How well do first-principles methods describe pyrochlore Er2V2O7?

### Lattice constant a
| source | value | notes |
|---|---|---|
| experiment | 9.992 Å | X-ray diffraction |
| PBE+U | 10.06 Å | calculated |